First-principles data

K2Y4Cu4S9 (space group C2/m) was studied in r²SCAN, where its atomic volume equals 21.2 Å^3/atom.

Within r²SCAN, Ho₃NSe₃ (space group C2/c) is found to have an atomic volume of 23.9 Å^3/atom.

Ba₂CuAgAu₆ (space group C2/m) was studied in r²SCAN, where its atomic volume equals 24.5 Å^3/atom.

Within r²SCAN, LaIrCN (space group P4/nmm) is found to have an atomic volume of 13.8 Å^3/atom.

platinum digermanide (space group P1̄) was studied in r²SCAN, where its atomic volume equals 17.9 Å^3/atom. Experimentally, PtGe2 (Pnnm) has a volume of 17.39 Å³/atom (diffraction).

SrTaIr2Al (space group I-4m2) was studied in r²SCAN, where its atomic volume equals 20.1 Å^3/atom.

Within r²SCAN, V₁₂MoGe₃ (space group Pmmm) is found to have an atomic volume of 13.4 Å^3/atom.

Zr₂AuIn (space group P4/mmm) was studied in r²SCAN, where its atomic volume equals 20.7 Å^3/atom.

Within r²SCAN, ZrWRh₆ (space group P4/mmm) is found to have an atomic volume of 14.6 Å^3/atom.

SrNi₁₂Si₆ (space group R3̄m) was studied in r²SCAN, where its atomic volume equals 12.8 Å^3/atom.

La₃Co₂Ga₂N₃ (space group I4/mmm) was studied in r²SCAN, where its atomic volume equals 16.8 Å^3/atom.

zirconium dialuminide (space group P6₃/mmc) was studied in r²SCAN, where its atomic volume equals 17.6 Å^3/atom.

Within r²SCAN, LaAu₂AlGe (space group P4/nmm) is found to have an atomic volume of 20.8 Å^3/atom.

C₈H₇BF₃K (space group Pca2₁) was studied in r2SCAN+rVV10, where its atomic volume equals 11.3 Å^3/atom.

Zr₂FeNi (space group Amm2) was studied in r²SCAN, where its atomic volume equals 17.0 Å^3/atom.

Sc₂Mn₃Ni (space group P6₃/mmc) was studied in r²SCAN, where its atomic volume equals 15.9 Å^3/atom.